{"formula": "LiGe₂N₃", "sg": "#36", "xc": "r²SCAN", "theoretical band gap Eg [eV]": 3.5, "experiment": "band gap = 4.16 eV"}
{"formula": "Ca₃Ga₂O₆", "sg": "#14", "xc": "HSE06", "theoretical band gap Eg [eV]": 5.0}
{"formula": "RaCa₃Ti₄O₁₂", "sg": "#107", "xc": "HSE06", "theoretical band gap Eg [eV]": 3.8}
{"formula": "Rh₃₁Cu", "sg": "#221", "case": "without spin polarization", "xc": "r²SCAN", "theoretical band gap Eg [eV]": 0.0}
{"formula": "Bi16SiO19(SO3)7", "sg": "P1", "xc": "G0W0 with spin-orbit coupling", "theoretical band gap Eg [eV]": 3.6}
{"formula": "Ga₂SiSe", "sg": "#122", "case": "start: r²SCAN", "xc": "GW (G0W0@r²SCAN)", "theoretical band gap Eg [eV]": 2.0}
{"formula": "BaSc₂Te₄", "sg": "#62", "xc": "HSE06", "theoretical band gap Eg [eV]": 1.1}
{"formula": "In₂₄ReAs₇Se₂₄", "sg": "#1", "xc": "HSE06", "theoretical band gap Eg [eV]": 0.9}
{"formula": "Gd₂NCl₂", "sg": "#164", "xc": "HSE06", "theoretical band gap Eg [eV]": 0.0}
{"formula": "Ta₂O₅", "sg": "#59", "xc": "DD-r²SCANH with spin-orbit coupling", "theoretical band gap Eg [eV]": 4.7, "experiment": "Ta2O5 (phase not stated): band gap = 3.85 eV (crystalline)"}
{"formula": "double perovskite LiSr₂ReO₆", "sg": "#87", "xc": "HSE06", "theoretical band gap Eg [eV]": 3.4}
{"formula": "In₂SnTe", "sg": "#129", "xc": "HSE06", "theoretical band gap Eg [eV]": 0.0}
{"formula": "Ag₈Ga₇BTe₈S₈", "sg": "#1", "xc": "HSEsol", "theoretical band gap Eg [eV]": 1.7}
{"formula": "Nb₃Ge₂", "sg": "#127", "xc": "r²SCAN", "theoretical band gap Eg [eV]": 0.0}
{"formula": "ordered MoTe₁.₅Se₀.₅", "sg": "#187", "xc": "HSE06", "theoretical band gap Eg [eV]": 0.5}
{"formula": "PdSiSe₃", "sg": "#12", "xc": "G0W0 with spin-orbit coupling", "theoretical band gap Eg [eV]": 2.0}
{"formula": "LaLuO3", "sg": "Pnma", "xc": "DD-r²SCANH with spin-orbit coupling", "theoretical band gap Eg [eV]": 7.2, "experiment": "optical gap = 5.6 eV (perovskite)"}
{"formula": "Ga₇Sn₈RuF₄₀", "sg": "#2", "xc": "HSE06", "theoretical band gap Eg [eV]": 2.8}
{"formula": "Ti₆Si₂B", "sg": "#189", "xc": "r²SCAN", "theoretical band gap Eg [eV]": 0.0}
{"formula": "NdNbO₄", "sg": "#15", "xc": "r²SCAN", "remark": "4f levels left out", "theoretical band gap Eg [eV]": 4.2}
{"formula": "InP₃O₉", "sg": "#9", "xc": "HSE06", "theoretical band gap Eg [eV]": 6.7, "experiment": "InP3O9 (phase not stated): band gap = 5.6 eV"}
{"formula": "Hg₄CdTeSe₄", "sg": "#160", "xc": "HSE06", "theoretical band gap Eg [eV]": 0.0}
{"formula": "KPrTe2", "sg": "R-3m", "xc": "HSE06", "remark": "4f levels left out", "theoretical band gap Eg [eV]": 1.9}
{"formula": "ZnHfN₂", "sg": "#33", "xc": "HSE06", "theoretical band gap Eg [eV]": 3.7}